DFT results

Compound & Space group & System & Functional & Remark & Result & measured \\
\hline
rutile FeF2 & P42/mnm & +1% uniaxial strain along [001] & DFT-PBE & without LO-TO splitting & highest zone-center phonon 467 cm-1 & unstrained FeF2 (P42/mnm): highest zone-centre phonon = 496 cm⁻¹ (polarized Raman scattering at room temperature) \\
NbMo$_{2}$CrN$_{4}$ & No. 10 & +1.5% biaxial strain in the (100) plane & AM05 & - & magnetic moment 0.05 μB/atom & - \\
AgIn & No. 166 & - & DFT-PBEsol & - & density of states within about 0.2 eV of the Fermi level 0.368 states/eV per atom & - \\
Rb$_{3}$BrI$_{2}$ & No. 164 & - & MACE-MPA-0 (machine-learned potential) & - & bulk modulus 10 GPa & - \\
VTe$_{2}$ & - & free-standing 2D crystal & DFT-PBE & - & magnetic moment 0.42 μB/atom & - \\
PbCdSSe & No. 187 & - & DFT-PBEsol & - & calculated band gap 0.00 eV & - \\
Cd$_{2}$ZnTe$_{3}$ & No. 44 & - & DFT-PBEsol & - & electron effective mass 0.06 m_e & - \\
MoTe2 & - & sheet & DFT-PBE & without LO-TO splitting & highest zone-center phonon 286 cm-1 & - \\
TlRbAu$_{2}$O$_{4}$ & No. 38 & - & HSE06@PBE & - & calculated band gap 2.86 eV & - \\
HfZr$_{5}$N$_{6}$ & No. 187 & +2.4% biaxial strain in the (11-20) plane & DFT-PBE & - & strain normal to the (11-20) plane -1.185 % & - \\
YCd$_{4}$PO$_{4}$ & No. 123 & +2.4% biaxial strain in the (001) plane & DFT (LDA) & - & energy relative to the unstrained cell 13.01 meV/atom; mean in-plane stress, positive in tension 5.312 GPa & - \\
In4AlBN6 & P3m1 & - & DFT-PBEsol & - & lattice constant a 3.352 Å; lattice constant c 16.08 Å; density 6.164 g/cm³; mean distance to the nearest neighbour 1.946 Å & - \\
CoNi$_{4}$Si$_{10}$ & No. 166 & - & SevenNet-0 (machine-learned potential) & - & bulk modulus 150 GPa & - \\
CdHgPBr & No. 25 & +1% uniaxial strain along [010] & MACE-MPA-0 (machine-learned potential) & - & energy relative to the unstrained cell 0.627 meV/atom; uniaxial stress, positive in tension 0.654 GPa & - \\
beta1-Ni$_{3}$Si & - & -1% biaxial strain in the (001) plane & AM05 & doubtful & density of states within about 0.2 eV of the Fermi level 0.452 states/eV per atom & - \\
Li3N & P6/mmm & - & AM05 & - & electron effective mass 0.28 m_e & - \\
ZrC & F-43m & on the lattice of SnC & DFT (LDA) & - & calculated smallest direct gap 0.515 eV & - \\
MnFeNi$_{6}$ & No. 25 & - & DFT (LDA) & doubtful: it includes the strain energy of another functional's geometry & formation energy -0.02 eV/atom & - \\
HfGeSiN$_{4}$ & No. 8 & +1.2% biaxial strain in the (001) plane & DFT-PBE & - & energy relative to the unstrained cell 3.648 meV/atom; mean in-plane stress, positive in tension 4.285 GPa & - \\
CdHgZn$_{2}$Se$_{4}$ & No. 156 & +3% biaxial strain in the (0001) plane & Stillinger-Weber (force field) & - & energy relative to the unstrained cell 16.41 meV/atom; mean in-plane stress, positive in tension 3.396 GPa & - \\
In$_{3}$Ga$_{2}$AlP$_{6}$ & No. 8 & +2% uniaxial strain along [100] & PET-MAD-S 1.6+D3(BJ) (machine-learned potential) & - & volume 22.9 Å³/atom & - \\
TiAg & No. 129 & - & DFT (LDA) & - & density of states within about 0.2 eV of the Fermi level 0.538 states/eV per atom; mean Fermi velocity 4.358 10⁵ m/s & - \\
Ta2O5 & Cmmm & -2% biaxial strain in the (100) plane & DFT-PBE & - & longest distance from O to its first shell of neighbours 2.194 Å; strain normal to the (100) plane 1.381 % & - \\
MnFe2PdNi2 & Cm & - & DFT-PBEsol & - & lattice constant a 8.034 Å; lattice constant b 3.639 Å; lattice constant c 5.122 Å; density 9.105 g/cm³; mean distance to the nearest neighbour 2.471 Å; β of the conventional cell 108.0 ° & - \\